Calculated properties

* orthorhombic In2Al2NAs3 in Pmm2: WC average DOS within approximately ±0.2 eV of the Fermi level 0.029 states/eV per atom
* tetragonal MnCu2Zn in P4/mmm, -1.5% (001) biaxial strain: MACE-MPA-0 (machine-learned potential) (remark: doubtful: it relaxed to a cell whose proportions differ from the given one's by over 8%) V/N 13.1 A^3/atom
* orthorhombic Ca2Mg2SiGe in Pmc21: r²SCAN theoretical bandgap 0.15 eV
* alpha-rhombohedral elemental boron, uniaxial [11-20] strain of +0.8%: TASK electron band mass 0.54 m0; vs expt.: unstrained B (β-rhombohedral, R-3m): electron mass = 4.5 m_e
* tetragonal Pd6AuPt in P4/mmm: WC average DOS within approximately ±0.2 eV of the Fermi level 1.871 states/eV per atom
* cubic Rb3CoH6 in Fm-3m, -1.2% (111) biaxial strain: r²SCAN photon energy at which the absorption coefficient reaches 10 μm⁻¹ 4.421 eV, reflectance at 589 nm 10.22 %, n(589 nm) 1.940, k at 589 nm 0.000, n(193 nm) 1.371, k at 193 nm 0.789
* NiRu in Pm-3m, on the lattice of NiFe: WC total magnetic moment per atom 0.00 Bohr magnetons per atom
* RuRh4Ni5 in P3m1, +0.75% biaxial strain in the (0001) plane: r²SCAN εzz (z normal to the (0001) plane) -0.552 %
* Mg3ZnPb2S4Se2 in P1: PBEsol+U directionally averaged hole effective mass (harmonic mean) 1.078 m0
* cubic potassium manganese trichloride, (111) biaxial strain, ε∥ = -3%, ε⊥ = 0: r²SCAN (remark: doubtful) directionally averaged hole effective mass (harmonic mean) 1.125 m0
* rhombohedral Pt2HgSn4 in R-3m: PET-OMAD-S (machine-learned potential) elastic constant C44 16.63 GPa, Hill-averaged Poisson ratio 0.392, polycrystalline longitudinal elastic wave velocity vl 3.128 km/s, aggregate shear-wave velocity VS 1.321 km/s, Debye temperature from elastic wave velocities 156.9 K
* tetragonal K2NaLaF6 in I4/m, -0.75% (001) biaxial strain: PBEsol (remark: doubtful) directionally averaged hole effective mass (harmonic mean) 3.676 m0
* rhombohedral C6H18Cr2N12 in R-3, at p = 4 GPa: rVV10 (remark: without LO-TO splitting) ω_max(Γ) 3408 cm⁻¹
* Ge3Sn3Se4Te2 in C2/m: r²SCAN avg. NN distance at the Ge site (6 neighbors) 3.007 Å
* orthorhombic Hf2TaVGe2 in Immm: PBEsol V/N 16.9 A^3/atom
* C8H6O4S2W in P-1, at 1 GPa: r2SCAN0 theoretical bandgap 3.29 eV
* triclinic Rh4BiP3S4 in P1, ordering with P1 symmetry, 42% of pairs unlike: r²SCAN formation enthalpy -0.68 eV/atom
* C31H19N3 in Cc, at 4.5 GPa: SCC-DFTB+LJ (tight binding) (remark: doubtful) directionally averaged hole effective mass (harmonic mean) 7.082 m0
* trigonal PbMn2Cl6 in P-31m: HSE06 total magnetic moment per atom 1.11 Bohr magnetons per atom
* Cd5OTe4 in I-4m2, -3.6% uniaxial strain along [001]: r²SCAN directionally averaged hole effective mass (harmonic mean) 0.816 m0, E_strained − E_unstrained 3.358 meV/atom, stress along the uniaxial loading direction (positive for tension) -0.963 GPa
* BaIr2Tl5 in Immm: PBEsol V/N 25.1 A^3/atom
* RbPrS2 in R-3m, +0.75% biaxial strain in the (0001) plane: PET-OMat-S (machine-learned potential) V/N 30.6 A^3/atom; vs expt.: unstrained RbPrS2 (R-3m): volume = 29.44 Å³/atom (293 K, diffraction)
* orthorhombic Nb2MoO8 in Cmm2: HSE06 distance from oxygen to the furthest atom in its first coordination sphere 2.208 Å
* 4H-stannic sulfide in P63mc, at p = 6 GPa: r2SCAN+D3(BJ) V/N 20.3 A^3/atom
* tetragonal Sc3CoCu2 in P4/mmm: PET-OMat-S (machine-learned potential) elastic constant C44 50.02 GPa, Hill-averaged Poisson ratio 0.318, polycrystalline longitudinal elastic wave velocity vl 5.280 km/s, aggregate shear-wave velocity VS 2.730 km/s, Debye temperature from elastic wave velocities 357.3 K
* orthorhombic Sr2SnBi2 in Immm: PET-OMAD-S (machine-learned potential) formation enthalpy -0.70 eV/atom
* rhombohedral RbK4CuAs2 in R-3m, keeping the RbK4CuSb2 lattice: PET-MAD-S 1.6 (machine-learned potential) isotropic shear modulus μ (Hill approximation) 5.97 GPa, polycrystalline Young's modulus (Hill) 15.04 GPa, elastic constant C11 23.06 GPa, elastic constant C12 9.56 GPa, elastic constant C13 4.41 GPa, elastic constant C33 14.73 GPa
* rhombohedral KInF3 in R3: PET-MAD-S 1.6+D3(BJ) (machine-learned potential) formation enthalpy -2.74 eV/atom
* monoclinic Zr2W2N3 in C2/m, uniaxial [100] strain of +1.6%: r²SCAN distance from tungsten to the furthest atom in its first coordination sphere 2.158 Å, ⟨ε⊥⟩ -0.464 %
* MgCd2Sc6Al3 in C2/m: HSE06 formation enthalpy -0.38 eV/atom
* In3Al2Sb5 in C2/m: r²SCAN formation enthalpy -0.01 eV/atom
* La2PtBi2 in P63/mmc: PBEsol V/N 29.6 A^3/atom